Simulation summary

| Compound | Symmetry | System | Method | Remark | Result | experiment |
|---|---|---|---|---|---|---|
| ordered Ta$_{0.25}$Nb$_{0.75}$Pd | I4/mmm, No. 139 | - | HSE06 | - | formation energy -0.37 eV per atom | - |
| Cs4TlI4Cl | I4 | -1.6% uniaxial strain along [100] | r2SCAN | without LO-TO splitting | highest zone-center phonon 110 cm⁻¹ | - |
| Cu$_2$CrS$_4$ | I$\bar{4}$2m, No. 121 | at 8 GPa | r²SCAN+rVV10 | - | lattice constant a 5.083 Å; lattice constant c 8.983 Å; density 4.398 g/cm³; mean distance to the nearest neighbour 2.138 Å; shortest distance from S to its first shell of neighbours 2.111 Å; longest distance from S to its first shell of neighbours 2.207 Å | - |
| MgZnCdSe$_2$Te | P1, No. 1 | - | r2SCAN | - | formation energy -0.91 eV per atom | - |
| ZnMoO4 | P21/c | -1.5% biaxial strain in the (001) plane | r2SCAN | - | longest distance from Mo to its first shell of neighbours 1.762 Å; strain normal to the (001) plane 1.573 % | - |
| K$_2$FCl | R$\bar{3}$m, No. 166 | - | PBEsol | - | volume 24.0 Å³ per atom | - |
| MgPbF$_6$ | Fm$\bar{3}$m, No. 225 | - | r²SCAN+rVV10+SOC | - | computed band gap 3.86 eV | - |
| CuPbF$_6$ | R$\bar{3}$, No. 148 | - | PBEsol | - | lowest optical phonon at the zone centre (negative if imaginary) 88.14 cm⁻¹ | - |
| Sr$_3$Li$_2$Mg$_2$P$_4$ | P$\bar{3}$m1, No. 164 | - | PBEsol | - | elastic constant C13 27.39 GPa; elastic constant C33 84.64 GPa; elastic constant C44 43.81 GPa; Poisson's ratio (Hill average) 0.189; longitudinal speed of sound in a polycrystal 5.885 km/s; transverse speed of sound in a polycrystal 3.645 km/s | - |
| In$_2$SSe$_2$ | I4$_1$md, No. 109 | - | r²SCAN+D4 | - | mean electronic relative permittivity 4.819; long-wavelength refractive index (mean over directions) 2.195 | - |
| zinc-blende cadmium telluride | F$\bar{4}$3m, No. 216 | +3% uniaxial strain along [110] | HSE06 | - | computed smallest direct gap 1.410 eV | unstrained CdTe (F-43m): band gap 1.44 eV (298 K) |
| TiAuInGa | Pmmm, No. 47 | - | SOGGA11 | - | density of states within about 0.4 eV of the Fermi level 0.545 states/eV per atom; highest zone-centre vibration of the computed cell 226.5 cm⁻¹ | - |
| LN-type zinc metatitanate | - | -0.8% uniaxial strain along [1-100] | r2SCAN | - | mean transverse strain 0.275 % | - |
| Ba$_2$Sr$_2$Mg$_4$SiGe$_3$ | I4mm, No. 107 | - | PBEsol | - | longitudinal speed of sound in a polycrystal 4.315 km/s; transverse speed of sound in a polycrystal 2.597 km/s; elastic Debye temperature 286.3 K | - |
| CuCdZn$_5$Se$_7$ | R3m, No. 160 | - | LDA | - | density of states within about 0.4 eV of the Fermi level 0.237 states/eV per atom | - |
| Pd$_3$In | Pm$\bar{3}$m, No. 221 | - | HSE06 | - | volume 16.0 Å³ per atom | - |
| Ag$_4$Cu$_2$Ga | I4/mmm, No. 139 | - | r²SCAN-L | - | computed band gap 0.00 eV | - |
| orthorhombic GeS | Pnma | +1.6% uniaxial strain along [001], other dimensions held | r2SCAN | - | computed smallest direct gap 1.410 eV | unstrained GeS (Pnma): smallest direct gap 1.7 eV (single crystal, 20 K, photoreflectance) |
| ordered In$_{0.25}$Al$_{0.75}$P | P3m1, No. 156 | - | B1WC | - | volume 21.4 Å³ per atom | - |
| EuGe2-type calcium disilicide | - | - | LDA | - | volume 20.1 Å³ per atom | volume 22.25 Å³/atom (diffraction) |
| SrLaAu$_2$Sb$_2$ | P$\bar{3}$m1, No. 164 | - | r2SCAN | - | resistivity from phonons at 300 K (in the basal plane) 128.0 μΩ cm; resistivity from phonons at 300 K (along c) 766.1 μΩ cm; electron-phonon coupling constant λ 0.900; electrons' mean free path at 300 K 2.168 nm | - |
| CaCu$_4$Bi$_2$ | R$\bar{3}$m, No. 166 | - | optB88-vdW | doubtful: it includes the strain energy of another functional's geometry | formation energy -0.09 eV per atom | - |
| A15 Mo$_3$Ir | - | - | PET-OMAD-S (machine-learned potential) | - | shear modulus (Hill average) 99.33 GPa; Young's modulus (Hill average) 266.6 GPa; elastic constant C11 484.9 GPa; elastic constant C12 179.2 GPa; elastic constant C44 73.93 GPa; Poisson's ratio (Hill average) 0.342 | - |
| KPbSb | P6$_3$mc, No. 186 | - | LAK | - | hole mass (harmonic mean over directions) 0.336 m_e | - |